Task: estimate the DFT-LDA result for orthorhombic NbMo$_3$S$_8$ (space group Imm2, no. 44) (-2.4% [100] uniaxial strain, lateral dimensions fixed) (remark: doubtful).
Answer: near-Fermi-level density of states (DOS, window half-width ≈ 0.4 eV) 0.245 states/eV per atom

Task: estimate the GGA-PBE result for AlH3 (space group R-3c).
Answer: V/N 9 Å^3/atom
In experiments on AlH3 (Pnnm), the volume is 9.52 Å³/atom (293 K, diffraction).

Task: estimate the rev-vdW-DF2 result for hexagonal carborundum (space group P6$_3$/mmc, no. 194) (pressure: 2 GPa).
Answer: computed lowest direct band-gap energy E$_{dir}$ 0.652 eV
Measurements on SiC (3C, F-43m) at ambient pressure find a smallest direct gap of 6.0 eV (298 K).

Q: What does PET-OMat-S+D3(BJ) (machine-learned potential) give for monoclinic ordered Hf$_{0.75}$Zr$_{0.25}$S$_{1.75}$Se$_{0.25}$ (space group Cm, no. 8) (ε_[010] = -2.4%, uniaxial)?
A: The energy relative to the unstrained structure is 5.067 meV/atom and the uniaxial stress (+ tensile, − compressive) is -3.172 GPa.

Task: estimate the GGA-PBEsol result for alpha-divanadium pentoxide (space group Pmmn, no. 59) (biaxially strained by -3.6% in the (001) plane, cell otherwise fixed).
Answer: computed electronic band gap 1.8 eV
As measured, unstrained V2O5 (Pmmn) has a band gap of 2.34 eV.

Task: estimate the r2SCAN+D3(BJ) result for orthorhombic ordered Ga$_{0.75}$Al$_{0.25}$As$_{0.5}$Sb$_{0.5}$ (space group Pmm2, no. 25).
Answer: harmonic mean of the directional hole effective masses 0.109 mₑ

Q: What does HSE03 give for a sheet of diantimony triselenide (keeping the Sb$_2$S$_3$ lattice)?
A: The computed lowest direct band-gap energy E$_{dir}$ is 1.389 eV.

Q: What does HSE give for monoclinic Ti$_3$GeO$_8$ (space group P2/m, no. 10)?
A: The computed electronic band gap is 3.1 eV.

Q: What does SevenNet-0 (machine-learned potential) give for trigonal Ga$_2$AlN$_2$Sb (space group P3m1, no. 156)?
A: The formation energy from the elements is -0.4 eV per atom.

Task: estimate the GGA-PBEsol result for tetragonal ordered PbZr$_{0.5}$Ti$_{0.5}$O$_3$ (space group I4/m, no. 87) ((110)-plane biaxial strain: +2%).
Answer: cell length c 8.282 angstrom, ρ 8.100 g/cm^3, avg. NN distance r$_{NN}$ 2.114 angstrom, shortest O–neighbor distance in the first coordination shell 1.931 angstrom, longest O–neighbour distance in the first coordination sphere 2.126 angstrom and strain along the (110) plane normal -1.398 %

Task: estimate the PET-OMat-S (machine-learned potential) result for monoclinic PdNiGe$_2$ (space group P2$_1$/m, no. 11) (ε_[010] = -0.75%, uniaxial).
Answer: V/N 15 Å^3/atom

Task: estimate the AM05 result for nickel.
Answer: near-Fermi-level density of states (DOS, window half-width ≈ 0.2 eV) 1.690 states/eV per atom, ⟨v$_F$⟩ 2.812 10⁵ m/s, spin polarisation near the Fermi level -79.57 %, G$_H$ 108.2 GPa, VRH Young's modulus 279.9 GPa and elastic constant C$_{11}$ 315.6 GPa
Experimentally, it has a shear modulus of 78 GPa (approximate value), a Young's modulus of 200 GPa (fcc) and a C11 of 248.1 GPa (single crystal, 300 K).